DFT results

Calculations on cubic KRbNaBiF6 (F-43m, No. 216) (in the unit cell of KRbNaInF6) with PBEsol (remark: without LO-TO splitting) yield a highest Γ-point phonon frequency of 549 cm-1.
Calculations on GaAs (P4/nmm) with rVV10 (remark: without LO-TO splitting) yield a highest Γ-point phonon frequency of 232 cm-1. Experimentally, GaAs (F-43m) has a highest zone-centre phonon of 267.5 cm⁻¹ (zone-centre TO phonon).
With HISS, we obtain for tetragonal TiCrN (titanium chromium nitride) (P4/nmm, No. 129) (remark: without LO-TO splitting) a highest Γ-point phonon frequency of 660 cm-1.
Calculations on monoclinic K2InI5 (potassium indium iodide) (C2, No. 5) with HSE06 (remark: without LO-TO splitting) yield a highest Γ-point phonon frequency of 176 cm-1.